Computed values

| crystal | space group | case | method | remark | result | experiment |
|---|---|---|---|---|---|---|
| 2H-SiC | P6$_{3}$mc | +3% biaxial strain in the (0001) plane | GGA-PBE | - | lowest q = 0 optical phonon frequency ν$_{opt}$ (minus sign if imaginary) 257.1 cm^-1; relative permittivity ε$_{r}$ (electronic contribution, averaged over directions) 7.233; static refractive index n(0) averaged over directions 2.689; birefringence (n$_{e}$ − n$_{o}$) 0.017 | unstrained SiC (2H, P63mc): refractive index = 2.6686 (at 500 nm); unstrained SiC (P63mc): electronic permittivity = 6.51 (in the basal plane, long-wavelength limit of Cauchy fit to measured indices); unstrained SiC (α (4H or 6H)): size of the birefringence = 0.043 (single crystal, at 589 nm) |
| B2 YIn | Pm$\bar{3}$m | - | WC | - | calculated electronic band gap 0.00 eV | - |
| GaAs | - | +0.75% shear strain between [110] and [001] | GW (G0W0@PBE) | - | calculated electronic band gap 1.19 eV | unstrained GaAs (F-43m): band gap = 1.42 eV (300 K, bulk) |
| rocksalt AgBr | Fm$\bar{3}$m | - | GGA-PBEsol | - | G$_{VRH}$ 10.59 GPa; Young's modulus (Voigt–Reuss–Hill average) 29.77 GPa; C$_{11}$ 78.28 GPa; C$_{12}$ 39.72 GPa; C$_{44}$ 6.93 GPa | shear modulus = 8.7 GPa (treated as isotropic solid), Young's modulus = 24.7 GPa, C11 = 56.3 GPa (cubic, single crystal, 298 K), C12 = 33 GPa (rock-salt, single crystal, 300 K), C44 = 7.25 GPa (single crystal) |
| wurtzite ZnS | P6$_{3}$mc | +1% biaxial strain in the (0001) plane | HSE | - | calculated electronic band gap 3.53 eV | unstrained ZnS (2H, P63mc): band gap = 3.91 eV (2 K, gap at Gamma) |
| β-cristobalite-type GeO$_{2}$ | I$\bar{4}$2d | - | PET-MAD-S 1.6 (machine-learned potential) | - | V/N 16.0 A^3/atom | GeO2 (P42/mnm): volume = 9.23 Å³/atom (diffraction) |
| Ca3TlCd2 | P-3m1 | - | PET-OMAD-S (machine-learned potential) | - | V/N 27.1 A^3/atom | - |
| hexagonal close-packed Zn | - | - | r²SCAN | - | density of states N(E) averaged over approximately E$_{F}$ ± 0.2 eV 0.178 states/eV per atom; Drude ħω_p (rms average over x, y and z) 9.144 eV; ħω_p,ab 8.613 eV; bare c-axis plasma frequency ω$_{p}$,c 10.12 eV; orientation-averaged ρλ product 9.537 10⁻¹⁶ Ω m²; resistivity–mean free path product in the basal plane 10.21 10⁻¹⁶ Ω m² | plasma energy = 10 eV |
| CuSn3 | P4/mmm | - | GGA-PBEsol | - | heat of formation 0.06 eV per atom | - |
| TiTaNb$_{2}$ | P4mm | on the lattice of TiTaMo2 | r²SCAN | doubtful | e-ph resistivity at 300 K (I ∥ ab) 35.20 μΩ-cm; phonon contribution to the c-axis resistivity at 300 K 52.75 μΩ-cm; λ 1.834; electronic mean free path at T = 300 K 1.423 nm | - |
| ordered Sr$_{0.5}$Ca$_{0.5}$S | P4/mmm | - | PET-MAD-S 1.6 (machine-learned potential) | - | V/N 25.5 A^3/atom | - |
| α-MgH$_{2}$ | P4$_{2}$/mnm | - | GGA-PBEsol | - | calculated electronic band gap 3.48 eV | - |
| ordered Mg$_{0.5}$Zn$_{0.5}$O | P3m1 | +1% biaxial strain in the (0001) plane | GGA-PBEsol | - | lattice strain perpendicular to the (0001) planes -1.279 % | - |
| Ag | - | - | r²SCAN | - | bulk resistivity at room temperature 1.8 μΩ-cm | resistivity = 1.6 μΩ cm (fcc, 293 K) |
| Nowotny–Juza LiMgAs | - | - | HSE06@PBE | - | calculated electronic band gap 1.97 eV | - |
| cubic NaO$_{4}$Cl | - | - | HSE06@PBE | - | calculated electronic band gap 6.35 eV | - |
| zinc-blende AlP | F-43m | - | PET-OMAD-S (machine-learned potential) | - | Hill-averaged Poisson ratio 0.279; longitudinal sound velocity v$_{l}$ (polycrystalline) 7.717 km s⁻¹; transverse acoustic velocity v$_{T}$ in polycrystalline form 4.270 km s⁻¹; Debye temperature from elastic constants 517.8 K | Debye temperature = 687 K (300 K) |
| Al$_{2}$Cu | P$\bar{3}$m1 | - | DFT-LDA | - | density of states N(E) averaged over approximately E$_{F}$ ± 0.2 eV 0.264 states/eV per atom; mean Fermi speed 9.530 10⁵ m/s; Drude ħω_p (rms average over x, y and z) 7.746 eV; ħω_p,ab 8.359 eV; bare c-axis plasma frequency ω$_{p}$,c 6.345 eV; orientation-averaged ρλ product 9.774 10⁻¹⁶ Ω m² | - |
| NiAs-type PtSn | - | -3.6% biaxial strain in the (0001) plane | GGA-PBEsol | - | resistivity–mean free path product in the basal plane 8.786 10⁻¹⁶ Ω m²; ρ × λ parallel to the c axis 15.01 10⁻¹⁶ Ω m²; E$_{strained}$ − E$_{unstrained}$ 45.75 meV per atom; mean in-plane stress σ$_{∥}$ (positive = tensile) -9.832 GPa | - |
| BaCd2As2 | C2/m | - | GGA-PBEsol | - | G$_{VRH}$ 27.94 GPa; Young's modulus (Voigt–Reuss–Hill average) 70.99 GPa; Hill-averaged Poisson ratio 0.271; longitudinal sound velocity v$_{l}$ (polycrystalline) 3.743 km s⁻¹; transverse acoustic velocity v$_{T}$ in polycrystalline form 2.099 km s⁻¹; Debye temperature from elastic constants 232.3 K | - |
| Ti$_{3}$Ru$_{2}$Al | P4/mmm | - | vdW-DF-C09 | - | density of states N(E) averaged over approximately E$_{F}$ ± 0.2 eV 0.623 states/eV per atom | - |
| rocksalt TlCl | - | - | DFT-LDA | - | V/N 30.2 A^3/atom | TlCl (Pm-3m): volume = 29.68 Å³/atom (diffraction) |
| RuAl | Pm$\bar{3}$m | on the lattice of CoAl | GGA-PBE | - | calculated electronic band gap 0.00 eV | - |
| LiF | - | - | GGA-PBEsol | - | crystallographic density D$_{x}$ 2.686 g/cc; mean nearest-neighbour distance 2.002 Å; length of lattice vector a 4.003 Å; mean Li-site bond distance (CN = 6) 2.002 Å | density = 2.64 g/cm³ (cubic, 298 K), a = 4.028 Å (NaCl type) |